[hybrid DFT (HSE06)] monoclinic SrHgS₂ [C2/m, no. 12]: average volume per atom = 34.2 Å³/atom
[DFT (r2SCAN)] tetragonal Mn₂ZnH [I4̄m2, no. 119]: average volume per atom = 11.4 Å³/atom
[vdW-DF-cx] monoclinic CsBiO₂ [C2/c, no. 15]: average volume per atom = 23.6 Å³/atom
[DFT (r2SCAN)] orthorhombic Li₃YF₆ [Pmn2₁, no. 31]: average volume per atom = 10.8 Å³/atom
[DFT (r2SCAN)] hexagonal LiMgPb [P6̄2m, no. 189]: average volume per atom = 22.9 Å³/atom
[DFT (r2SCAN)] MgCu4P2 [R-3m]: average volume per atom = 13.7 Å³/atom
[DFT (r2SCAN)] triclinic Na₂Sm₃O(BO₃)₃ [P1, no. 1]: average volume per atom = 13.0 Å³/atom
[DFT (r2SCAN)] Rb3Ta(O2)4 [I-42m]: average volume per atom = 16.7 Å³/atom [measured: volume = 16.76 Å³/atom (diffraction)]
[r2SCAN+rVV10] Na2RuONBr5 [Pmn21]: average volume per atom = 25.6 Å³/atom
[r2SCAN+rVV10] monoclinic Rb₂LiVO₄ [Pc, no. 7]: average volume per atom = 16.0 Å³/atom [measured: Rb2LiVO4 (Cmc21): volume = 17.05 Å³/atom (diffraction)]
[DFT (r2SCAN)] trigonal LiHgGaF₆ [P3̄1c, no. 163]: average volume per atom = 11.6 Å³/atom
[DFT (r2SCAN)] monoclinic ZnIn₂S₄ [P2₁/m, no. 11]: average volume per atom = 23.5 Å³/atom [measured: ZnIn2S4 (R3m): volume = 22.65 Å³/atom (diffraction)]